| crystal | symmetry | experiment | functional | B [GPa] | G-modulus [GPa] | Young's modulus [GPa] |
|---|---|---|---|---|---|---|
| BaLa2O4 | Cmcm | - | DFT-r2SCAN | 99 | 35 | 94 |
| RuB3 | P-6m2 | - | DFT-r2SCAN | 298 | 179 | 447 |
| rhombohedral FeF3 | R-3c | bulk modulus 14 GPa (time-of-flight neutron powder diffraction to 8.28 GPa) | r2SCAN+U | 24 | 37 | 73 |
| Bi4NiCoO8 | P4/n | - | r2SCAN+U | 60 | 30 | 77 |
| Mg2CdBi2 | P3m1 | - | DFT-r2SCAN | 41 | 15 | 40 |
| MgRhGa | P4/nmm | - | DFT-PBEsol | 87 | 34 | 90 |
| ZnHfN2 | P3m1 | - | r2SCAN+rVV10 | 205 | 93 | 242 |
| Li2Co3 | P4/nmm | - | DFT-r2SCAN | 45 | 29 | 72 |